Within MACE-MPA-0 (machine-learned potential), Pd$_3$VTi$_5$ (space group Fmm2) is found to have a bulk modulus B of 148 GPa.
Within HSE06 hybrid DFT, the Zn$_4$Rh$_5$Si(101) surface (space group P4/mmm) (thickness t = 8.7 Å) (remark: doubtful: it includes the strain energy of another functional's geometry) is found to have a surface energy per unit area of 2.13 J/m^2.
Within PET-MAD-S 1.6 (machine-learned potential), Cd$_4$ZnBeTe$_6$ (space group Cm) is found to have an isotropic shear modulus μ (Hill approximation) of 17.24 GPa, a modulus of elasticity (Hill average) of 45.53 GPa, a highest Γ-point phonon frequency of the simulation cell of 403.3 1/cm, a mixing enthalpy with respect to Cmc21 BeCd$_2$Te$_3$ and Cmc21 ZnCd$_2$Te$_3$ of 0.736 meV atom⁻¹, a Poisson's ratio (Hill) of 0.321 and a longitudinal sound velocity v$_l$ (polycrystalline) of 3.394 km/s.
MnLiCs$_2$O$_4$ (space group Cmc2$_1$) was studied in HSE06 hybrid DFT, where its a equals 5.989 angstrom, its unit-cell edge length b equals 12.28 angstrom and its cell length c equals 8.206 angstrom.
The (101) surface of Y6In3O2 (space group I4/mmm) (4.6 Å film) was studied in r2SCAN meta-GGA, where its surface energy per unit area equals 1.00 J/m^2.
The (010) surface of GaAlN2 (space group Pna21) (9.4 Å film) was studied in GGA-PBEsol, where its surface energy per unit area equals 2.14 J/m^2.
Within r2SCAN meta-GGA, the hafnium(III) nitride(11-20) surface (space group P6$_3$/mmc) (thickness t = 6.3 Å) is found to have a density of states within about 0.2 eV of the Fermi energy of 0.226 states/eV per atom.
In2Au2Sn (space group P21/m) was studied in PET-OMAD-S (machine-learned potential), where its bulk modulus B equals 70 GPa.
Within GGA-PBEsol, a vanadium dopant on a manganese site in ordered Zr$_{0.5}$Ti$_{1.5}$Mn (space group P4/mmm) (1-in-8 replacement) is found to have a density of states within about 0.4 eV of the Fermi energy of 1.209 states/eV per atom, an electron spin polarization in an energy window around E$_F$ of -1.79 %, a total magnetic moment per cell of 2.075 μB and a maximum local spin moment of 1.278 μB.
Within rev-vdW-DF2, Pb substituting for In (site 1 of 6) in In6GaAs5Sb2 (space group Cm) (1 in 18) is found to have a calculated HOMO-LUMO gap of 0.000 eV.
As measured, CdGa2O4 (Fd-3m) has a band gap of 3.5 eV (powder, diffuse reflectance). cadmium gallium oxide (space group P-42m) was studied in HSE06 hybrid DFT, where its calculated largest spacing between adjacent energy levels near the Fermi level equals 3.135 eV and its calculated HOMO-LUMO gap equals 3.135 eV.
Rb4IrO4 (space group I4/m) was studied in TASK (remark: not the ground state), where its maximum local spin moment equals 1.736 μB.
A neutral cadmium-on-tellurium antisite defect (CdTe) (site 3 of 6) in ordered CdSe$_{0.25}$Te$_{0.75}$ (space group Pm) (supercell size: 32 atoms, reference: pure elements) was studied in rMS-RPBEl (remark: doubtful: it includes the strain energy of another functional's geometry), where its formation energy equals 2.82 eV.
the Ni$_2$MgAs(010) surface (space group Cmcm) (thickness t = 4.8 Å) was studied in PET-OMat-S (machine-learned potential), where its surface energy per unit area equals 0.94 J/m^2.
AgCo$_2$Ir (space group R-3m) was studied in r2SCAN meta-GGA, where its density of states within about 0.2 eV of the Fermi energy equals 0.811 states/eV per atom, its electron spin polarization in an energy window around E$_F$ equals -39.82 % and its maximum local spin moment equals 2.006 μB.
An indium dopant on an aluminum site (InAl) in Al$_2$Ag$_3$La (space group P6/mmm) (1-in-12 replacement) was studied in r2SCAN meta-GGA, where its energy of substitution equals 0.19 eV.